Computed values

We ran PBE on ordered SnSe0.2Te0.8 [I4/mmm, #139] and found that its lowest optical phonon frequency at Γ (imaginary shown as negative) is -66.22 cm^-1. We ran PBE+D3(BJ) on AlCuAsCl [R3m, #160] (remark: doubtful) and found that its DOS near EF (about ±0.2 eV) is 0.144 states/eV per atom. We ran revPBE on ordered RuGe0.25Si0.75 [R3, #146] and found that its average volume per atom is 13.9 A^3/atom. When InGa4As2Sb3 [R3m] is calculated with PET-OMat-S (machine-learned potential), the bulk modulus is 47 GPa. We ran r2SCAN on ordered SnS0.5Se0.5 [Amm2, #38] (at 1 gigapascals) and found that its computed Eg^dir is 0.694 eV. When SiO2 [Fd-3m] (at 1.5 GPa) is calculated with HSE06@PBE, the computed electronic band gap is 7.17 eV. Experiment gives SiO2 (quartz, P3121) at ambient pressure a band gap of 9.0 eV (approximate). We ran LDA on Sb2WO6 [Aea2, #41] and found that its formation energy is -1.99 eV atom⁻¹. When ordered In0.75Ga0.25As [Cm, #8] is calculated with PBEsol+D3, the computed electronic band gap is 0.00 eV. Experiment gives In0.75Ga0.25As (alloy, F-43m) a band gap of 0.57 eV (12 K, band-to-band photoluminescence peak).